At the r²SCAN level, Sc2CaS4 (Pnma) shows an electronic dielectric constant of 6.73, an ionic dielectric constant ε_ion of 12.4, an optical index n of 2.59, a Δn of 0.111, a reflectance R (hν < Eg) of 0.197 and an αel of 22.8 Å³ per formula unit. At the r²SCAN level, Ag2BiScS4 (P2/m) shows an electronic dielectric constant of 11.0, an ionic dielectric constant ε_ion of 47.9, an optical index n of 3.32, a Δn of 0.443, a reflectance R (hν < Eg) of 0.289 and an αel of 30.8 Å³ per formula unit. According to r²SCAN, Sc2(SeO3)3·3H2O (R3c) has an electronic dielectric constant of 2.98, an ionic dielectric constant ε_ion of 4.40, an optical index n of 1.73, a Δn of 0.045, a reflectance R (hν < Eg) of 0.071 and an αel of 26.7 Å³ per formula unit. At the r²SCAN level, LiKSO4 (P6_3) shows an electronic dielectric constant of 2.19, an ionic dielectric constant ε_ion of 2.98, an optical index n of 1.48, a Δn of 0.001, a reflectance R (hν < Eg) of 0.037 and an αel of 6.66 Å³ per formula unit. Measurements on it find a refractive index of 1.474 (hexagonal 6, at 546 nm, in the basal plane) and a size of the birefringence of 0.0006 (II, at 546.1 nm). At the r²SCAN level, Cu3CsO2 (P-3m1) shows an electronic dielectric constant of 4.49, an ionic dielectric constant ε_ion of 3.55, an optical index n of 2.12, a Δn of 0.557, a reflectance R (hν < Eg) of 0.129 and an αel of 16.2 Å³ per formula unit. At the r²SCAN level, LiTbO2 (Pnma) shows an electronic dielectric constant of 3.59, an ionic dielectric constant ε_ion of 11.1, an optical index n of 1.89, a Δn of 0.114, a reflectance R (hν < Eg) of 0.095 and an αel of 5.56 Å³ per formula unit. According to HSE, FeSi-type RuSi (P2_13) has an electronic dielectric constant of 19.8, an optical index n of 4.46, a Δn of 0.000, a reflectance R (hν < Eg) of 0.401 and an αel of 5.36 Å³ per formula unit. According to HSE, V4CoNiO12 (P1) has an electronic dielectric constant of 4.09, an optical index n of 2.02, a Δn of 0.082, a reflectance R (hν < Eg) of 0.115 and an αel of 28.9 Å³ per formula unit. According to HSE, Ag3AsS4 (P-43n) has an electronic dielectric constant of 6.47, an optical index n of 2.54, a Δn of 0.000, a reflectance R (hν < Eg) of 0.190 and an αel of 26.7 Å³ per formula unit. At the HSE level, Al6Cd4O12Te (I-43m) shows an electronic dielectric constant of 3.15, an optical index n of 1.77, a Δn of 0.000, a reflectance R (hν < Eg) of 0.078 and an αel of 36.0 Å³ per formula unit. According to r²SCAN, Zn2Ba2As2O (P6_3/mmc) has an electronic dielectric constant of 9.83, an ionic dielectric constant ε_ion of 9.57, an optical index n of 3.14, a Δn of 0.713, a reflectance R (hν < Eg) of 0.267 and an αel of 29.0 Å³ per formula unit. According to r²SCAN+U and HSE06, Cr5O12 (Pbcn) has an electronic dielectric constant of 4.71, an ionic dielectric constant ε_ion of 3.74, an optical index n of 2.17, a Δn of 0.027, a reflectance R (hν < Eg) of 0.136 and an αel of 26.7 Å³ per formula unit. According to HSE, MnF5 (Pnma) has an electronic dielectric constant of 2.79, an optical index n of 1.67, a Δn of 0.121, a reflectance R (hν < Eg) of 0.063 and an αel of 6.92 Å³ per formula unit. At the r²SCAN+U and PBEsol+U level, V2Sr3O6 (P-1) shows an electronic dielectric constant of 5.17, an ionic dielectric constant ε_ion of 11.9, an optical index n of 2.27, a Δn of 0.409, a reflectance R (hν < Eg) of 0.152 and an αel of 20.2 Å³ per formula unit. According to HSE, Sn2NiF6 (C2/c) has an electronic dielectric constant of 2.96, an optical index n of 1.72, a Δn of 0.051, a reflectance R (hν < Eg) of 0.070 and an αel of 13.6 Å³ per formula unit. According to r²SCAN, perovskite GaDyO3 has an electronic dielectric constant of 4.21, an ionic dielectric constant ε_ion of 14.2, an optical index n of 2.05, a Δn of 0.034, a reflectance R (hν < Eg) of 0.119 and an αel of 6.75 Å³ per formula unit. According to r²SCAN, tetragonal RbH2PO4 (remark: has imaginary modes) has an electronic dielectric constant of 2.29, an optical index n of 1.51, a Δn of 0.039, a reflectance R (hν < Eg) of 0.042, an αel of 7.47 Å³ per formula unit and a frequency of the highest polar LO mode of 1385 1/cm. In experiments on it, the refractive index is 1.5046 (at 650 nm, in the basal plane). According to r²SCAN and r²SCAN+rVV10, hexagonal antiperovskite Ba3SbN has an electronic dielectric constant of 9.00, an ionic dielectric constant ε_ion of 23.5, an optical index n of 3.00, a Δn of 0.078, a reflectance R (hν < Eg) of 0.250 and an αel of 28.2 Å³ per formula unit. According to r²SCAN, RbBiF6 (R-3) has an electronic dielectric constant of 2.22, an ionic dielectric constant ε_ion of 3.19, an optical index n of 1.49, a Δn of 0.019, a reflectance R (hν < Eg) of 0.039 and an αel of 9.22 Å³ per formula unit. According to r²SCAN, γ-Ca2SiO4 has an electronic dielectric constant of 2.82, an ionic dielectric constant ε_ion of 4.80, an optical index n of 1.68, a Δn of 0.018, a reflectance R (hν < Eg) of 0.064 and an αel of 8.65 Å³ per formula unit. Measurements on it find a refractive index of 1.654 (powder, at 589 nm, greatest principal value, petrographic microscope) and a size of the birefringence of 0.012 (γ). At the HSE level, ZnKSb (P-6m2) shows an electronic dielectric constant of 8.36, an optical index n of 2.89, a Δn of 1.156, a reflectance R (hν < Eg) of 0.236 and an αel of 15.7 Å³ per formula unit. At the HSE level, CuAgBa2S2F2 (P-4m2) shows an electronic dielectric constant of 4.55, an optical index n of 2.13, a Δn of 0.247, a reflectance R (hν < Eg) of 0.131 and an αel of 20.8 Å³ per formula unit. According to HSE, V4CaO10 (Pmm2) has an electronic dielectric constant of 4.02, an optical index n of 2.01, a Δn of 0.268, a reflectance R (hν < Eg) of 0.112 and an αel of 23.3 Å³ per formula unit. At the HSE level, LaAlP2O8 (P-3) shows an electronic dielectric constant of 2.96, an optical index n of 1.72, a Δn of 0.024, a reflectance R (hν < Eg) of 0.070 and an αel of 13.1 Å³ per formula unit.